Simulation summary

RuAgCsBr₅Cl in No. 1 was studied in DFT-PBEsol, where its V/N equals 34.9 Å^3/atom.
Within DFT-PBEsol, Ti3Se4 in C2/m is found to have a V/N of 18.7 Å^3/atom.
In the lab, Nb2O5 (C2/c) shows a volume of 11.91 Å³/atom (diffraction). Within DFT-PBEsol, Nb₂O₅ in No. 12 (remark: doubtful: a label or description may not fit the structure that was computed) is found to have a V/N of 17.5 Å^3/atom.
ordered La₂Si₀.₅Ge₀.₅Br₂ in No. 10 was studied in rev-vdW-DF2, where its V/N equals 33.1 Å^3/atom.
Within DFT-HSE06, BaPb2Br3I3 in P-6 is found to have a V/N of 34.1 Å^3/atom.
LaHBr₂ in No. 194 was studied in vdW-DF2, where its V/N equals 27.5 Å^3/atom.
IrMnCaGe₂ in No. 119 was studied in DFT-PBEsol, where its V/N equals 17.2 Å^3/atom.
In₅HfLu₂ in No. 65 was studied in PET-OMAD-S (machine-learned potential), where its V/N equals 22.8 Å^3/atom.
ZnPb₃STeSe₂ in No. 38 was studied in DFT-r2SCAN, where its V/N equals 29.8 Å^3/atom.
Within r2SCAN+D3(BJ), AgCsS₃ in No. 15 is found to have a V/N of 27.4 Å^3/atom.
Within DFT-r2SCAN, KIBr in No. 12 is found to have a V/N of 44.4 Å^3/atom.
Within DFT-r2SCAN, Sn₃Ru₂Ti₃ in No. 189 is found to have a V/N of 17.7 Å^3/atom.
B5P2AsSb2 in R3m was studied in DFT-PBEsol, where its V/N equals 14.4 Å^3/atom.
Cd₃CaO₂S₂ in No. 25 was studied in DFT-PBEsol, where its V/N equals 17.5 Å^3/atom.
Ta₂Mn₂O₇ in No. 12 was studied in DFT-r2SCAN (remark: not the ground state), where its V/N equals 14.2 Å^3/atom.
Cs2KRbTe2Se4 in Cm was studied in DFT-PBEsol, where its V/N equals 34.6 Å^3/atom.
PtNi in No. 141 was studied in CHGNet 0.3.0 (machine-learned potential), where its V/N equals 13.4 Å^3/atom.
Within DFT-PBEsol, ordered MgPb₃Te₂.₅S₀.₅Se in No. 1 is found to have a V/N of 29.4 Å^3/atom.
Within PET-OMat-S (machine-learned potential), LaPdGe2 in Cmcm is found to have a V/N of 21.5 Å^3/atom.
Within DFT (LDA), CdSiSbAs in I212121 is found to have a V/N of 26.2 Å^3/atom.
Within SevenNet-l3i5 (machine-learned potential), Co₃Mo₂Si₄ in No. 44 is found to have a V/N of 13.8 Å^3/atom.
Within DFT-PBEsol, PbSn₃F₁₂ in No. 123 is found to have a V/N of 21.2 Å^3/atom.
Within DFT-PBEsol, Ti5Tl3 in Cmmm is found to have a V/N of 18.4 Å^3/atom.
Within PET-MAD-S 1.6 (machine-learned potential), In₃Ag₂Au₃ in No. 193 is found to have a V/N of 21.0 Å^3/atom.